1. ThRh (Cmcm): r2SCAN T_c (μ* = 0.10) 0.24 K, T_c (μ* = 0.16) 0.00 K
2. rhombohedral BaHf(BO3)2 (R-3c, no. 167): r2SCAN Ba c-axis RMS displacement at 298 K 0.104 Å, u_rms,⊥c(Ba, 298 K) 0.097 Å, Hf c-axis RMS displacement at 298 K 0.087 Å, u_rms,⊥c(Hf, 298 K) 0.066 Å, B c-axis RMS displacement at 298 K 0.092 Å, u_rms,⊥c(B, 298 K) 0.079 Å
3. monazite LaPO4, hole-type charge carriers: HSE06+SOC S at carrier concentration 1e+18 cm⁻³ and T = 900 K 806 uV/K, S at carrier concentration 1e+19 cm⁻³ and T = 900 K 608 uV/K, S at carrier concentration 1e+20 cm⁻³ and T = 900 K 410 uV/K, S at carrier concentration 1e+21 cm⁻³ and T = 900 K 215 uV/K
4. trigonal AgAuF6 (P312, no. 149), calculated at 300 K: r2SCAN phonon thermal conductivity along the a axis 1.0 W/mK, κ_L along b 1.0 W/mK, lattice thermal conductivity κ_l in the c direction 2.0 W/mK
5. SrZnSi (P63/mmc): r2SCAN ħω_max 40 meV
6. B2 TiCo (Pm-3m, no. 221): r2SCAN dω/dP of the highest-frequency phonon 2.6 cm-1/GPa, mode gamma of the highest-energy phonon 1.72, γ_min for phonon modes with ω ≥ 50 cm-1 1.72, B_0 161 GPa; vs lab value: bulk modulus 154 GPa
7. EuAl2S4 (Cccm), at 300 K: r2SCAN κ-weighted median phonon group velocity for transport along the least conductive direction 1.8 km s⁻¹, median lifetime of phonons carrying heat along the worst-conducting direction 15 ps
8. orthorhombic Bi2MgO5 (Cmcm, no. 63): r2SCAN (remark: has imaginary modes; without LO-TO splitting) highest optical phonon frequency at Γ 580 1/cm